First-principles data

When Rh₂W₅Ta (P4̄m2) is calculated with PBEsol (remark: without LO-TO splitting), the highest-frequency Γ mode without LO–TO splitting is 274 cm⁻¹.
We ran HSE06 on Fe₂TaZr (P4/mmm) (in the unit cell of ZrTaRu₂) (remark: doubtful; without LO-TO splitting) and found that its highest-frequency Γ mode without LO–TO splitting is 205 cm⁻¹.
When gallium orthotantalate (GaTaO₄) (Cmmm) (+1% uniaxial deformation along [100]) is calculated with r²SCAN (remark: without LO-TO splitting), the highest-frequency Γ mode without LO–TO splitting is 824 cm⁻¹.
When Mg3BeS4 (R-3m) is calculated with r2SCAN+D4 (remark: without LO-TO splitting), the highest-frequency Γ mode without LO–TO splitting is 472 cm⁻¹.
Experiment gives unstrained Cu2ZnSnSe4 (I-4) a highest zone-centre phonon of 236 cm⁻¹ (powder, Raman). We ran r²SCAN on kesterite copper zinc tin selenide (I4̄) (+0.5% isotropic strain within the (100) plane) (remark: without LO-TO splitting) and found that its highest-frequency Γ mode without LO–TO splitting is 224 cm⁻¹.
When SrPb2SnO (P4/mmm) (on the lattice of Ba2SrSnO) is calculated with r²SCAN (remark: without LO-TO splitting), the highest-frequency Γ mode without LO–TO splitting is 185 cm⁻¹.
We ran PET-MAD-S 1.6 (machine-learned potential) on Pt₂Zr (Immm) (in the unit cell of NbPt₂) (remark: without LO-TO splitting) and found that its highest-frequency Γ mode without LO–TO splitting is 204 cm⁻¹.
Measurements on BaSi2 (orthorhombic, Pnma) find a highest zone-centre phonon of 486 cm⁻¹ (film, Raman microscopy). When barium silicide (BaSi₂) (P6/mmm) (uniaxial ε_[112̄0] = +1%, ε⊥ = 0) is calculated with r²SCAN (remark: without LO-TO splitting), the highest-frequency Γ mode without LO–TO splitting is 417 cm⁻¹.
When AlCuSr₂ (R3m) is calculated with PET-OMat-S (machine-learned potential) (remark: without LO-TO splitting), the highest-frequency Γ mode without LO–TO splitting is 243 cm⁻¹.
We ran SevenNet-0 (machine-learned potential) on CuY₂La (P4/mmm) (remark: without LO-TO splitting) and found that its highest-frequency Γ mode without LO–TO splitting is 136 cm⁻¹.
We ran PBEsol on Zn₂Pt₂Si (P3̄m1) (remark: without LO-TO splitting) and found that its highest-frequency Γ mode without LO–TO splitting is 332 cm⁻¹.
We ran GFN1-xTB (tight binding) on Al₃GaP₃As (Pm) (remark: without LO-TO splitting) and found that its highest-frequency Γ mode without LO–TO splitting is 391 cm⁻¹.